Calculated properties

Experiment gives unstrained HgSe (F-43m) an electron mass of 0.03 m_e (density-of-states). cinnabar-type mercury selenide (+3.6% shear strain between [11-20] and [1-100]) was studied in HSE06+D3(BJ), where its electron effective mass equals 0.47 m_e. orthorhombic Ba₄YSbSe₈ [Cmmm] was studied in r²SCAN, where its volume equals 32.9 Å³/atom. orthorhombic Sc₄AsTeSeS [Imma] (Imma order with 100% unlike pairs) was studied in PBEsol, where its formation energy equals -1.59 eV/atom. Within r²SCAN, Ag2Cu3Al5 [Cm] (-0.8% biaxial strain in the (100) plane) is found to have a lattice constant a of 12.44 Å, a lattice constant b of 4.109 Å, a lattice constant c of 7.162 Å, a density of 5.982 g/cm³, a mean distance to the nearest neighbour of 2.489 Å and a shortest distance from Al to its first shell of neighbours of 2.394 Å. Measurements on InAs (wurtzite, P63mc) find a band gap of 0.44 eV (nanostructure, 300 K, polarized photocurrent spectroscopy). Within r2SCAN0, wurtzite InAs [P63mc] (+6.75% shear strain between [0001] and [1-100]) (remark: doubtful) is found to have a calculated smallest direct gap of 1.255 eV. Within N12-SX, monoclinic LaPtAu₂ [C2/c] is found to have a density of states within about 0.2 eV of the Fermi level of 0.345 states/eV per atom. Within PBEsol, trigonal Cs₃RbLi₂BiAs [P3m1] is found to have a volume of 40.5 Å³/atom. trigonal Sr₃MgFe₂O₉ [P3̄m1] (-4.5% biaxial strain in the (0001) plane, other dimensions held) was studied in vdW-DF-C09, where its largest spin moment on one atom equals 2.079 μB. Ir3Co4Pt [P4mm] was studied in PBEsol, where its lattice constant a equals 2.647 Å, its lattice constant c equals 14.16 Å, its density equals 16.86 g/cm³ and its mean distance to the nearest neighbour equals 2.518 Å. monoclinic Rh₂Pt₄In₇Sn [Pm] was studied in PBEsol, where its density of states within about 0.4 eV of the Fermi level equals 0.493 states/eV per atom. Within r²SCAN, monoclinic Mo₂As₂P [Cm] is found to have a formation energy of -0.37 eV/atom. Within PBEsol+DMFT, fct CoPt (-2.25% biaxial strain in the (001) plane) is found to have a largest lasting moment of a d shell in the paramagnet of 1.141 μB, a largest instantaneous moment of a d shell of 1.751 μB and a mass enhancement of the quasiparticles of 2.532.